Crystal & Symmetry & expt. & Functional & Result \\
\hline
rubidium strontium sulfide (Rb$_{34}$Sr$_7$S$_{24}$) & P1 & - & HSE06 & computed least direct gap 3.03 eV \\
yttrium bismuth telluride (Y$_3$BiTe$_3$) & R3m & - & PBE & computed least direct gap 1.05 eV \\
LiLu2NbO6 & P21/c & - & HSE06 & computed least direct gap 5.31 eV; density 7.75 g/cm³ \\
rubidium strontium tungsten oxide (Rb$_2$Sr$_2$W$_2$O$_9$) & P$\bar{3}$m1 & - & r²SCANh & computed least direct gap 3.64 eV; computed band gap with spin-orbit coupling 3.52 eV; density 6.49 g/cm³; energy above competing phases 44 meV/atom \\
cobalt iron oxide (Co$_3$FeO$_4$) & I222 & - & r²SCAN+U & computed least direct gap 0.92 eV \\
Au1 Bi1 Cl2 Se1 & Cmcm & - & HSE06 & computed least direct gap 2.22 eV \\
ytterbium tantalum oxide (YbTa$_2$O$_6$) & P$\bar{3}$1m & - & HSE06 & computed least direct gap 1.32 eV \\
BaB2O3F2 & Pnc2 & - & HSE06 & computed least direct gap 8.93 eV \\
LaTiNbO6 & C2 & - & HSE06 & computed least direct gap 5.00 eV \\
silver lanthanum manganese oxide (AgLa$_2$MnO$_6$) & P2$_1$/c & - & PBE & computed least direct gap 0.20 eV \\
BaZr2SnSe6 & P21/m & - & HSE06+D3 & computed least direct gap 0.75 eV; density 6.06 g/cm³; energy above competing phases 36 meV/atom \\
copper thiophosphate (Cu$_3$PS$_4$) & Pmn2$_1$ & - & HSE06 & computed least direct gap 2.35 eV \\
caesium hexafluorotitanate (Cs$_2$TiF$_6$) & Fm$\bar{3}$m & Cs2TiF6 (P-3m1): density 4.1 g/cm³ & PBE0 & computed least direct gap 8.22 eV; density 3.67 g/cm³; energy above competing phases -45 meV/atom \\
Cs1 Fe1 Ge1 O4 & P6$_3$ & - & r²SCAN+U+rVV10 & computed least direct gap 3.55 eV \\
stannous bromide (SnBr$_2$) & I4$_1$/amd & SnBr2 (Pnma): band gap 3.4 eV (powder, 300 K, diffuse reflectance) & HSE06 & computed least direct gap 1.72 eV \\
Cs3Tl2Cl5 & I4/m & - & HSE06 & computed least direct gap 5.14 eV \\
Ca2YCuS4 & C2/m & - & HSE06 & computed least direct gap 2.17 eV \\
IrSeI & P63mc & - & HSE06 & computed least direct gap 1.76 eV \\
As4 Os3 Te2 & Pnnm & - & HSE06 & computed least direct gap 1.37 eV \\
Br1 Cs1 F1 & I4/mmm & - & HSE06 & computed least direct gap 3.93 eV \\
lutetium copper sulfide (LuCu$_3$S$_3$) & R$\bar{3}$ & LuCu3S3 (trigonal, P-3): band gap 1.5 eV (thermal gap from conductivity) & HSE06 & computed least direct gap 2.51 eV \\
Na3GaGeO5 & Pna21 & - & r²SCANh & computed least direct gap 4.23 eV; density 3.72 g/cm³; energy above competing phases 25 meV/atom \\
KNbCl6 & P21 & - & HSE06 & computed least direct gap 3.34 eV \\
CuFeSeI & P3m1 & - & HSE06 & computed least direct gap 2.31 eV \\